Calculations on B-type lutetium oxide with PBEsol yield an average volume per atom of 13 Å^3/atom. In the lab, Lu2O3 (I213) shows a volume of 14.02 Å³/atom (diffraction).